DFT results

1. CuAu-ordered In<sub>0.5</sub>Al<sub>0.5</sub>As (P-4m2): Boltzmann equation in r2SCAN fractional contribution of intermode tunnelling to κ<sub>ph</sub> at room temperature from the phonon Boltzmann equation in r2SCAN 0.19 %, lattice thermal conductivity anisotropy κ<sub>max</sub>/κ<sub>min</sub> at room temperature (r2SCAN) 1.37, minimum over directions of the r2SCAN lattice thermal conductivity (LTC) at room temperature 20.49 W/m·K, mean fractional phonon linewidth ⟨Γ/ω⟩ at room temperature from r²SCAN 0.4 %, κ<sub>l</sub>,avg (300 K, phonon BTE, r2SCAN) 25.48 W/m·K
2. Rh<sub>2</sub>Sr<sub>3</sub>O<sub>7</sub> (I4/mmm): DFT-r2SCAN intermediate-to-maximum principal plasma frequency ratio 1, fraction of incident solar radiation absorbed by a flat surface 68 %, visible light transmittance of a film 10 nm thick 60 %, localized surface plasmon resonance quality factor −ε<sub>1</sub>/ε<sub>2</sub> at 633 nm 0.00, reflectance at 633 nm 25 %, difference in reflectivity between polarization directions at a wavelength of 633 nm 4 points
3. stannite GaZn<sub>2</sub>CuSe<sub>4</sub>: full matrix elements in PBEsol, on HSE06's bands electron mobility calculated with full electron–phonon matrix elements 1200 cm² V⁻¹ s⁻¹, μ<sub>p</sub> (full-matrix-element calculation) 92 cm² V⁻¹ s⁻¹
4. Al<sub>4</sub>Mo<sub>3</sub>Si<sub>2</sub> (C2): DFT-r2SCAN calculated E<sub>g</sub> 0.00 eV
5. Ti5NbMn4 (P4/mmm): DFT-r2SCAN spectral bandwidth of optical hyperbolicity 0.00 eV, C* value in CIELAB colour space 3, CIELAB lightness 76, a* value 3, CIE 1976 colour parameter b* -2, lowest plasma energy ħω_p over all polarisations 1.56 eV
6. GaPt<sub>3</sub>B (R32): DFT-r2SCAN modulus of rigidity 35 GPa, E 98 GPa
7. Au<sub>2</sub>Pd<sub>3</sub>Ba (P6/mmm): DFT-r2SCAN V/N 20.5 Å³ per atom
8. V<sub>2</sub>SiO<sub>4</sub> (Fd-3m): Boltzmann equation in r2SCAN+U off-diagonal share of the phonon thermal conductivity at room temperature in an r2SCAN+U BTE calculation 1.46 %, average frequency-normalised phonon broadening at room temperature from r2SCAN+U Boltzmann transport calculations 0.64 %
9. ordered Mg<sub>0.5</sub>Cd<sub>0.5</sub>Te (P-4m2): HSE06, of the electrons alone, at long wavelengths n<sub>max</sub> − n<sub>min</sub> 0.011, refractive index 2.430
10. In<sub>3</sub>O<sub>4</sub> (Fd-3m), (311) surface plane: DFT-r2SCAN specific surface energy 0.58 J/m2
11. AlMoHf (Cmcm): DFT-r2SCAN compression modulus 160 GPa
12. CoFe<sub>6</sub>Ge (P4/mmm): DFT-r2SCAN spectral bandwidth of optical hyperbolicity 0.00 eV, C* value in CIELAB colour space 3, CIELAB lightness 79, a* value 0.00, CIE 1976 colour parameter b* 3, lowest plasma energy ħω_p over all polarisations 5.26 eV
13. Y3Si5ON9 (Pbcm): DFT-r2SCAN V/N 11.9 Å³ per atom [measured: volume 11.82 Å³/atom (150 K, diffraction)]
14. Ca4Bi3 (I-43d), (211) surface: DFT-r2SCAN specific surface energy 0.60 J/m2
15. Ga<sub>4</sub>Sr<sub>3</sub> (Immm), (001) surface plane: DFT-r2SCAN specific surface energy 0.40 J/m2
16. BaAl<sub>2</sub>O<sub>7</sub>B<sub>2</sub> (R32): the Bethe-Salpeter equation for an X-ray absorption spectrum (on r2SCAN's bands) σ<sub>abs</sub> at the first B K-edge XAS peak (BSE) 9.40 Mb
17. Pd<sub>3</sub>Se<sub>4</sub> (R-3m): DFT-r2SCAN r2SCAN resistivity of a square wire of width 8 nm at room temperature, including any spin-orbit correction 33.9 μΩ-cm, τ<sub>Drude</sub>(300 K) 11.4 fs, ρ<sub>ph</sub>(77 K) from Ziman's formula (r2SCAN, with any SOC correction) 4.37 μΩ-cm, intraband plasma energy at the r2SCAN level 4.30 eV, temperature coefficient of the phonon-limited resistivity at room temperature (r2SCAN, with any spin-orbit correction) 0.352 % per K, r2SCAN electrical resistivity anisotropy ratio (max/min, including any SOC correction) 2.65
18. YAgAl2 (R-3m): DFT-r2SCAN E<sub>form</sub> -0.46 eV per atom
19. WTi<sub>4</sub>C<sub>5</sub> (I4/m), (001) surface plane: DFT-r2SCAN electron work function 3.89 eV
20. Ta2NiAs (P21/m), (100) surface, no spin: r2SCAN+rVV10 electron work function 4.45 eV
21. L21 InTiCu<sub>2</sub>, (110) surface plane: DFT-r2SCAN specific surface energy 1.54 J/m2
22. AlPdMg (Imma): r2SCAN+rVV10, from the Fermi surface average plasma frequency 5.37 eV
23. Ga<sub>5</sub>Ge (Cmmm): DFT-r2SCAN calculated E<sub>g</sub> 0.00 eV
24. Sr<sub>6</sub>YScB<sub>6</sub>O<sub>18</sub> (R-3): DD-RSH-CAM with spin-orbit coupling calculated E<sub>g</sub> 8.69 eV